DFT results

According to DFT (PBE), Mg₂CaHgO₄ (space group #160) has a formation energy of -2.0 eV per atom.
At the DFT (PBE) level, IrSb3 (space group Im-3) (on the lattice of CoSb3) shows a bulk modulus of 150 GPa. When unstrained IrSb3 (skutterudite, Im-3) is measured, the bulk modulus is 105 GPa.
At the DFT (PBE) level, K₂CuAs (space group #63) (-2.25% biaxial strain parallel to (001)) shows a hole mass (harmonic mean over directions) of 1.590 m_e, an energy relative to the unstrained cell of 3.998 meV/atom and a mean in-plane stress, positive in tension of -0.966 GPa.
According to rev-vdW-DF2, SnZnO₂ (space group #6) (0.5 GPa) has a volume of 18 Å³ per atom.
According to PW91, YCd₂ (space group #191) ((112̄0) in-plane biaxial strain of +4.5%, no out-of-plane cell relaxation) has a density of states within about 0.2 eV of the Fermi level of 0.811 states/eV per atom and a mean Fermi velocity of 4.879 10⁵ m/s.
At the GW (G0W0@PBE) level, La₂Se₂HI (space group #25) shows a theoretical band gap of 0.7 eV.
At the DFT (PBE) level, Hf₂SiN₄ (space group #122) shows a theoretical smallest direct gap of 1.745 eV.
At the MACE-MPA-0 (machine-learned potential) level, Ba₂AlNbO₆ (space group #123) shows a lowest optical phonon at the zone centre (negative if imaginary) of 61.05 cm⁻¹.
At the SCAN level, WReO6 (space group P4/mmm) (remark: doubtful: it includes the strain energy of another functional's geometry) shows a formation energy of -1.9 eV per atom.
At the MACE-MPA-0 (machine-learned potential) level, WRuCo₆ (space group #187) shows a formation energy of 0.0 eV per atom.
At the DFT (PBEsol) level, Si₂CO₆ (space group #21) shows a mean electron effective mass of 0.54 electron masses.
According to DFT (PBEsol), Mn₃PtZn₄ (space group #65) has a density of states within about 0.2 eV of the Fermi level of 0.650 states/eV per atom, a spin polarisation near the Fermi level of -48.48 % and a largest spin moment on one atom of 3.088 μB.
According to DFT (PBEsol), AuMn (space group Pm-3m) (remark: not the ground state) has a density of states within about 0.2 eV of the Fermi level of 0.638 states/eV per atom, a mean Fermi velocity of 5.827 10⁵ m/s, a spin polarisation near the Fermi level of -50.38 % and a largest spin moment on one atom of 3.808 μB. In the lab, AuMn (body-centred tetragonal, c/a < 1, P4/mmm) shows an ordered moment of 4.2 μB (for Mn).
According to DFT (PBE), HfTa₃C₄ (space group #12) ((100) in-plane biaxial strain of +2%, no out-of-plane cell relaxation) has a density of states within about 0.2 eV of the Fermi level of 0.304 states/eV per atom.
According to SevenNet-0 (machine-learned potential), Ge₆O (space group #163) has a volume of 17 Å³ per atom.
According to r2SCAN+D3(BJ), AuInSSe (space group #156) has a mean Fermi velocity of 4.318 10⁵ m/s.
At the RPBE level, Cu₃Al₂ (space group #12) (+1% biaxial strain parallel to (001)) shows a density of states within about 0.2 eV of the Fermi level of 0.206 states/eV per atom, an energy relative to the unstrained cell of 0.870 meV/atom and a mean in-plane stress, positive in tension of 1.026 GPa.
At the rev-vdW-DF2 level, a sheet of CdPb3O4 (+1.6% biaxial strain in its plane) shows an energy relative to the unstrained cell of 2.758 meV/atom and a mean in-plane stress, positive in tension of 1.500 N/m.
According to PET-OMat-S (machine-learned potential), ZrTi2Nb2N5 (space group Imm2) has a formation energy of -1.4 eV per atom.
At the DFT (r2SCAN) level, Hf₄S₅TeSe₂ (space group #8) shows a mean electron effective mass of 0.28 electron masses.
At the DFT (PBEsol) level, Hf₂AuCuSi₄ (space group #115) (+1.6% biaxial strain parallel to (110)) shows a lattice constant a of 3.726 Å, a lattice constant c of 9.178 Å, a density of 9.513 g/cm³, a mean distance to the nearest neighbour of 2.604 Å, a shortest distance from Hf to its first shell of neighbours of 2.710 Å and a longest distance from Hf to its first shell of neighbours of 3.118 Å.
At the PET-OMAD-S (machine-learned potential) level, HfMoN₂ (space group #187) (remark: without LO-TO splitting) shows a highest zone-center phonon frequency of 556 cm⁻¹.
At the DFT (PBE) level, wurtzite CdSe shows a volume of 30 Å³ per atom. Experimentally, it has a volume of 28.05 Å³/atom (diffraction).
At the DFT (r2SCAN) level, cubic perovskite YAlO₃ (remark: doubtful: it includes the strain energy of another functional's geometry) shows a formation energy of -3.5 eV per atom. Experiment gives YAlO3 (perovskite, Pnma) a formation enthalpy of -1813.4 kJ/mol (298 K).